{"compound": "niobium gallium carbide Nb4GaC2", "space_group": "R-3m, No. 166", "method": "PBEsol", "lowest optical-branch frequency at the BZ center (negative for an imaginary mode) [cm-1]": 73.22}
{"compound": "Zr6VCrMn8", "space_group": "I4/mmm", "method": "PET-OMat-S (machine-learned potential)", "remark": "without LO-TO splitting", "maximum zone-center phonon frequency (no LO-TO splitting) [cm-1]": 255}
{"compound": "ordered Al0.5Ga0.5Te", "space_group": "P4/nmm, No. 129", "system": "biaxial ε∥ = -1%, (001) plane", "method": "r2SCAN", "lattice parameter along the a axis [angstrom]": 4.099, "cell parameter along the c axis [angstrom]": 11.77, "density [g/cm3]": 5.911, "mean nearest-neighbor separation [angstrom]": 2.879, "minimum first-shell coordination distance d_min of Al [angstrom]": 2.858, "distance from aluminum to the furthest atom in its first coordination sphere [angstrom]": 2.929}
{"compound": "manganese cobalt gallium sulfide Mn2Co3GaS8", "space_group": "R-3m, No. 166", "method": "MACE-MPA-0 (machine-learned potential)", "remark": "not the ground state", "ΔEf [eV per atom]": -0.48}
{"compound": "manganese technetium fluoride MnTcF6", "space_group": "Fm-3m, No. 225", "system": "ferromagnetic (111) sheets with alternating magnetization", "method": "PBEsol", "remark": "doubtful: a missing or small moment may come from starting with too little spin, or none", "density [g/cm3]": 3.496, "mean nearest-neighbor separation [angstrom]": 1.949}
{"compound": "Mg2Al2Te5", "space_group": "P-3m1", "method": "r2SCAN+D3(BJ)", "atomic volume [Å³/atom]": 29.7}
{"compound": "PtPd6Hg intermetallic", "space_group": "P4/mmm, No. 123", "method": "PET-OMat-S (machine-learned potential)", "incompressibility [GPa]": 158}
{"compound": "Sr6SSe3Te2", "space_group": "C2/m", "method": "HSE06", "ΔEf [eV per atom]": -2.14}
{"compound": "Ag2C2N2SSe", "space_group": "Pm, No. 6", "method": "PBEsol", "atomic volume [Å³/atom]": 23.0}
{"compound": "lutetium silver molybdenum oxide LuAgMo2O8", "space_group": "P-3m1, No. 164", "method": "HSE06", "average electron effective mass [m_e]": 1.91}
{"compound": "β-indium(II) selenide", "system": "[1-100]–[11-20] shear strain: +2.4%", "method": "evGW@r2SCAN", "calculated band gap Eg [eV]": 1.55, "experiment": "unstrained InSe (P63/mmc): band gap = 1.28 eV"}
{"compound": "CaO2 (calcium dioxide)", "space_group": "Fm-3m, No. 225", "method": "HSE12", "remark": "doubtful: a missing or small moment may come from starting with too little spin, or none", "calculated band gap Eg [eV]": 0.00}
{"compound": "C2GeN4", "space_group": "Pn-3m, No. 224", "method": "HSE06", "calculated minimum vertical band gap [eV]": 5.690}
{"compound": "ordered Mg0.5Zn0.5S", "space_group": "P3m1, No. 156", "method": "PBEsol", "atomic volume [Å³/atom]": 20.9}
{"compound": "NaLaTi2O6 (sodium lanthanum titanate)", "space_group": "P4/mmm, No. 123", "method": "SevenNet-0 (machine-learned potential)", "remark": "without LO-TO splitting", "maximum zone-center phonon frequency (no LO-TO splitting) [cm-1]": 724}
{"compound": "La4Ag2PbGa", "space_group": "R-3m", "system": "+3.6% uniaxial strain along [11-20], other dimensions held", "method": "r2SCAN", "mean nearest-neighbor separation [angstrom]": 3.260, "minimum first-shell coordination distance d_min of Ag [angstrom]": 3.245, "distance from silver to the furthest atom in its first coordination sphere [angstrom]": 3.952}